Crystal & Space group & Case & Method & Volume [Å³/atom] & observed \\
\hline
CdI2-type hafnium diselenide & - & +1.5% isotropic strain within the (0001) plane & CHGNet 0.3.0+D3(BJ) (machine-learned potential) & 24 & - \\
CoMn & P3̄m1, No. 164 & - & DFT-PBEsol & 10 & - \\
Sc₃GaN₄ & I4/mmm, No. 139 & - & DFT-PBE & 11 & - \\
GeZrO₃ & Pm3̄m, No. 221 & - & LAK & 14 & - \\
ScInSi₂O₇ & C2, No. 5 & pressure: 12 GPa & DFT-PBEsol & 11 & - \\
zinc-blende GaAs & F-43m & - & DFT (LDA) & 22 & volume = 22.59 Å³/atom (diffraction) \\
InGaSe₂ & P6̄m2, No. 187 & - & PBE+D3(BJ) & 27 & - \\
AgCu2Al & F-43m & at 6 GPa & DFT-PBEsol & 13 & - \\
NbMoS4 & P-6m2 & -0.75% uniaxial strain along [11-20] & PBE+D3(BJ) & 18 & - \\
MoGeSi & I4mm, No. 107 & - & rVV10 & 15 & - \\
BaSrZr₂O₆ & Amm2, No. 38 & +3.6% isotropic strain within the (001) plane & DFT-PBEsol & 15 & - \\
Ti₃IrSi₄ & Pm, No. 6 & -1% isotropic strain within the (001) plane & DFT-r2SCAN & 14 & - \\
cubic BTO & - & pressure: 4 GPa & DFT-r2SCAN & 12 & BaTiO3 (Pm-3m) at ambient pressure: volume = 12.89 Å³/atom (diffraction) \\
wurtzite AlAs & P63mc & - & MACE-MPA-0 (machine-learned potential) & 24 & AlAs (F-43m): volume = 22.67 Å³/atom (diffraction) \\
RuCo₂PtSi₈ & Pmmm, No. 47 & pressure: 12 GPa & DFT-PBEsol & 13 & - \\
Co₃Ge₂ & P6̄m2, No. 187 & - & CHGNet 0.3.0 (machine-learned potential) & 13 & - \\
CsRbFCl & P4mm, No. 99 & - & vdW-DF-cx & 34 & - \\
2H-WSe2 & P63/mmc & - & PET-OMAD-S+D3(BJ) (machine-learned potential) & 19 & volume = 20.26 Å³/atom (diffraction) \\
trigonal tellurium & P3₁21, No. 152 & +1.5% isotropic strain within the (112̄0) plane & DFT (LDA) & 33 & unstrained Te (P3121): volume = 34.00 Å³/atom (diffraction) \\
B2 ZrRu & Pm-3m & - & DFT-PBE & 18 & volume = 17.21 Å³/atom (diffraction) \\
Ti₂CSi & Pmm2, No. 25 & - & DFT-PBEsol & 13 & - \\
ScGe₂TaO₆ & Fm3̄m, No. 225 & pressure: 16 GPa & DFT-PBE & 12 & - \\
Mg5ZnSSe5 & Pm & - & DFT-PBE & 26 & - \\
RuMoN₂ & R3̄m, No. 166 & - & PET-OMat-S (machine-learned potential) & 10 & - \\